DFT results

Within PBE0, Heusler Ni₂ZrAl is found to have a volume of 14.1 Å³ per atom. Within BLYP, BiCuOSe (space group P4/nmm) is found to have a volume of 19.1 Å³ per atom. Within vdW-DF2, AgCd2GaS4 (space group Pmn21) is found to have a volume of 26.1 Å³ per atom. When it is measured, the volume is 23.30 Å³/atom (293 K, diffraction). Within DFT (PBE), phenakite-type Li₂BeF₄ is found to have a volume of 11.3 Å³ per atom. Experiment gives Li2BeF4 (R-3) a volume of 10.82 Å³/atom (diffraction). Within r²SCAN+rVV10, 1T-ZrS₂ (space group P3̄m1) is found to have a volume of 22.8 Å³ per atom. Ag7AsS6 (space group P213) was studied in DFT (r2SCAN), where its volume equals 20.8 Å³ per atom. Experimentally, it has a volume of 20.52 Å³/atom (diffraction). β-Na₂S₂ was studied in DFT (PBEsol), where its volume equals 21.7 Å³ per atom. Measurements on Na2S2 (R-3m) find a volume of 26.23 Å³/atom (diffraction). Within PBE0, ErCl3 (space group C2/m) is found to have a volume of 35.4 Å³ per atom. Within optB86b-vdW, Cs2HfF6 (space group P-3m1) is found to have a volume of 19.4 Å³ per atom. In the lab, it shows a volume of 19.65 Å³/atom (diffraction). Within DFT (LDA), L12 FePd₃ is found to have a volume of 13.6 Å³ per atom. Within SCAN, rock-salt LaS (space group Fm-3m) is found to have a volume of 25.4 Å³ per atom. Experiment gives it a volume of 25.08 Å³/atom (diffraction). Within OFR2, hexagonal Pd₂Ge is found to have a volume of 14.8 Å³ per atom. chalcopyrite AgAlSe₂ was studied in vdW-DF2, where its volume equals 27.3 Å³ per atom. Experimentally, it has a volume of 23.83 Å³/atom (diffraction). β-Ag₂Te (space group P2₁/c) was studied in r²SCANh, where its volume equals 23.1 Å³ per atom. In experiments on it, the volume is 22.58 Å³/atom (295 K, diffraction). Within HSE06+D3, reedmergnerite (NaSi₃BO₈) is found to have a volume of 11.1 Å³ per atom. Measurements on it find a volume of 11.30 Å³/atom (diffraction). CaTe₂O₅ (space group P2₁/c) was studied in HSE06+D3, where its volume equals 16.1 Å³ per atom. As measured, CaTe2O5 (P21/c) has a volume of 16.87 Å³/atom (293 K, diffraction). Within DFT (LDA), hexagonal LuMnO₃ (space group P6₃cm) is found to have a volume of 11.2 Å³ per atom. As measured, LuMnO3 (P63cm) has a volume of 11.98 Å³/atom (diffraction). Within r²SCAN0, K₄Nb₆O₁₇ (space group Pna2₁) is found to have a volume of 15.3 Å³ per atom. When K4Nb6O17 (Pna21) is measured, the volume is 15.55 Å³/atom (diffraction). Within r²SCAN+rVV10, Rb2ZrF6 (space group P-3m1) is found to have a volume of 16.6 Å³ per atom. Experimentally, it has a volume of 17.60 Å³/atom (diffraction). AlB2-type HoB₂ was studied in MACE-MPA-0 (a learned potential that was trained on PBE), at its own relaxed structure and not DFT's, where its volume equals 11.7 Å³ per atom. Experiment gives it a volume of 11.85 Å³/atom (diffraction). Within PBE0, Ta₃N₅ (space group Cmcm) is found to have a volume of 12.7 Å³ per atom. When it is measured, the volume is 12.73 Å³/atom (diffraction). W₁₈O₄₉ (space group P2/m) was studied in revTPSS, where its volume equals 13.3 Å³ per atom. When W18O49 (P2/m) is measured, the volume is 13.16 Å³/atom (diffraction). EuAuSb (space group P6₃/mmc) was studied in DFT (r2SCAN), where its volume equals 26.9 Å³ per atom. In the lab, it shows a volume of 26.70 Å³/atom (diffraction). KTiO(AsO₄) (space group Pna2₁) was studied in BLYP, where its volume equals 15.6 Å³ per atom. In the lab, it shows a volume of 14.56 Å³/atom (diffraction).